## VMo6 [R-3m]
r2SCAN-L results
density of states within about 0.4 eV of the Fermi energy: 0.567 states/eV per atom

## AlB2-type CrB2 [P6/mmm]
AM05 results
density of states within about 0.4 eV of the Fermi energy: 0.747 states/eV per atom
spin polarization near EF: 44.14 %
largest local spin magnetic moment μ_spin: 1.089 μB
experimental value: ordered moment 0.5 μB (hexagonal C32 (AlB2-type), single crystal, for Cr, neutron scattering)

## triclinic Al2I2La3 [P-1], Al_I× center (next to 1 I and 4 La), simulation box of 28 atoms
DFT (PBEsol) results
density of states within about 0.4 eV of the Fermi energy: 0.675 states/eV per atom

## NbWSi2C4 [P3m1], neutral Si vacancy (site 1 of 2), 32-atom cell
DFT (PBEsol) results
density of states within about 0.4 eV of the Fermi energy: 0.412 states/eV per atom

## rhombohedral antimony [R-3m]
r2SCAN+SOC results
density of states within about 0.4 eV of the Fermi energy: 0.161 states/eV per atom

## B1 aluminium phosphide
HSE06 hybrid DFT results
remark: doubtful
density of states within about 0.4 eV of the Fermi energy: 0.220 states/eV per atom

## tetragonal Al4CuTi5 [P4/mmm]
r2SCAN meta-GGA results
density of states within about 0.4 eV of the Fermi energy: 0.820 states/eV per atom

## tetragonal FeTi4Zn [P4/mmm], Vac_Ti× center (13-fold site), simulation box of 24 atoms
HSE06 hybrid DFT results
density of states within about 0.4 eV of the Fermi energy: 0.607 states/eV per atom

## trigonal Al6CoCu2Rh [P3m1], Co_Al× center (next to 6 Al, 4 Cu and 1 Rh), simulation box of 30 atoms
r2SCAN+rVV10 results
density of states within about 0.4 eV of the Fermi energy: 0.389 states/eV per atom
spin polarization near EF: -4.56 %
net μ_spin per cell: 2.057 μB
largest local spin magnetic moment μ_spin: 1.895 μB

## cubic K2NbO6Sn [Fm-3m], As_Sn center, 1 out of 4
DFT (PBEsol) results
density of states within about 0.4 eV of the Fermi energy: 0.408 states/eV per atom

## TiNb4C4 [I4/m], O substituting for C, 1 in 16
WC results
density of states within about 0.4 eV of the Fermi energy: 0.446 states/eV per atom

## RuCoNi2Si8 [Fmmm], Cu substituting for Ni, 1 in 4
DFT (PBEsol) results
density of states within about 0.4 eV of the Fermi energy: 0.276 states/eV per atom

## cubic perovskite SrFeO3 [Pm-3m], neutral Fe-on-Sr antisite, 35-atom cell
HSE06 hybrid DFT results
density of states within about 0.4 eV of the Fermi energy: 0.080 states/eV per atom
spin polarization near EF: 99.92 %
net μ_spin per cell: 34 μB
largest local spin magnetic moment μ_spin: 4.015 μB

## monoclinic ordered AlAs0.5Sb0.5 [Cm], Se_Sb center (site 1 of 3), 1 out of 8
r2SCAN meta-GGA results
density of states within about 0.4 eV of the Fermi energy: 0.238 states/eV per atom

## L12 Cu3Pd [Pm-3m], Ru_Cu center, 1 out of 24
rev-vdW-DF2 results
density of states within about 0.4 eV of the Fermi energy: 0.459 states/eV per atom
spin polarization near EF: -2.33 %
largest local spin magnetic moment μ_spin: 0.561 μB

## tetragonal AgIn12Mg3 [P4/mmm]
SCAN+rVV10 results
density of states within about 0.4 eV of the Fermi energy: 0.384 states/eV per atom